Computed values

derived from a search for surface states (r2SCAN) gives YAlN2 (#33) (remark: may differ on a face or cut of like energy) a share of the crystal's semilocal gap that the face keeps of 91 %.
r²SCAN gives the (101) surface of Y3Zr2N4 (C2/m) a work function of 2.3 eV.
r²SCAN gives Sr2GeO4 (strontium orthogermanate) (#139) a bulk modulus of 133 GPa.
G₀W₀@r2SCAN predicts that Zn2InSbO6 (#146) has a calculated band gap by G0W0 of 3.60 eV.
r²SCAN predicts that NaY2NS2 (P-3m1) has a shear modulus of 45 GPa and a Young's modulus of 112 GPa.
r2SCANh gives YIn7Si8O28 (C2) a volume of 12 Å³/atom.
the study of a defect (r2SCAN+rVV10, against HSE06's band edges, with one trapped carrier's self-interaction removed) predicts that Cu replacing Zn in Zn3TeSe2 (#9) has a defect's formation energy in mid-gap, under the growth that favours it of 0.18 eV and a defect's formation energy in mid-gap on its cheapest site, under the growth that favours it of 0.18 eV.
r²SCAN predicts that Co2Cu3 (#166) has a shear modulus of 71 GPa and a Young's modulus of 187 GPa.
HSE predicts that SrCaSn (#62) has a calculated band gap of 0.7 eV.
r²SCAN predicts that InTaO4 (C2/m) has a formation energy of -2.6 eV/atom.
GGA-PBEsol predicts that V3GaC2 (#194) has a net magnetic moment of 0.0 μB/atom.
r2SCAN+rVV10 gives the (11-20) surface of NaMo3Te3 (P63/m) a work function of 4.3 eV.
r²SCAN gives the (131) facet of Ti5VC6 (#12) a surface energy of 1.6 J/m2.
r²SCAN gives HfTi4N6 (#63) a shear modulus of 169 GPa and a Young's modulus of 418 GPa.
r2SCAN+D4 predicts that GaSe2 (#2) has a volume of 26 Å³/atom.
GGA-PBEsol predicts that InHf6N3 (#11) has a net magnetic moment of 0.0 μB/atom.
r2SCAN+rVV10 predicts that inverse perovskite Sr3GeO (#62) has a volume of 25 Å³/atom. In experiments on it, the volume is 25.73 Å³/atom (diffraction).
r²SCAN predicts that BaNi2Cd (#51) has a density of 7.02 g/cm³, an energy above competing phases of 106 meV/atom, a cohesive energy of 3.17 eV/atom and a states at Fermi level of 0.65 per eV per atom.
r²SCAN gives the (101) facet of BaCu9Sn4 (#140) a surface energy of 1.1 J/m2.
r²SCAN predicts that Ti2Ge (P-62m) has a formation energy of -0.7 eV/atom.
r²SCAN predicts that Ba17MgCr12S36 (#1) has a formation energy of -1.8 eV/atom.
r²SCAN gives InAlO3 (#194) a hole mass in the heaviest direction of 3.06 mₑ, a holes' distance to the next band at their edge of 0.53 eV, a holes' least distance to the next band, among the states near their edge of 0.12 eV and a distance from the holes' edge to the other spin's of 0.00 eV.
r²SCAN predicts that the (211) facet of ScNiRu (#74) (spin polarisation off) has a work function of 3.9 eV.
r²SCAN gives the (121) facet of Ti4ZnAl5 (#83) (slab: large) an adsorption energy of H by r2SCAN of -1.05 eV, an adsorption energy of OH by r2SCAN of -2.265 eV and an adsorption energy of H less that of OH by r2SCAN of 1.22 eV.
r2SCAN+rVV10 predicts that the (0001) facet of Hf2B3 (#166) has a surface energy of 2.3 J/m2.
r²SCAN predicts that Mn2Ru4GaGe (#166) has an elongation of the equilibrium shape of 1.01, a flatness of the equilibrium shape of 1, a share of the equilibrium shape on its main form of face of 37 %, a mean surface energy of the equilibrium shape of 2.41 J/m², a formation energy of a 5 nm particle of -0.104 eV per atom and a sphericity of the equilibrium shape of 0.95.
r²SCAN gives URu2Pt (#123) a density of 16.35 g/cm³, an energy above competing phases of 22 meV/atom, a cohesive energy of 6.47 eV/atom and a states at Fermi level of 0.84 per eV per atom.
r2SCAN+rVV10 predicts that NaCl-type tin(II) selenide has a formation energy of -0.4 eV/atom. In the lab, SnSe (Pnma) shows a formation enthalpy of -0.472 eV/atom.
r²SCAN predicts that Li24RuNb7O28 (#1) has a density of 3.90 g/cm³, an energy above competing phases of 120 meV/atom and a cohesive energy of 5.19 eV/atom.
HSEsol predicts that Bi7Al16TaSe32 (#79) has a calculated band gap with spin-orbit coupling of 1.56 eV, a density of 5.02 g/cm³ and an energy above competing phases of 51 meV/atom.
r2SCAN, against HSE06's band edges gives the Ni interstitial in barium tetragermanate-type BaSi4O9 (#150) a defect's donor level, below the conduction-band bottom of 1.84 eV and a defect's deepest level, from the nearer band edge of 2.27 eV.
r²SCAN predicts that Sr4PI5 (#12) has a formation energy of -1.9 eV/atom.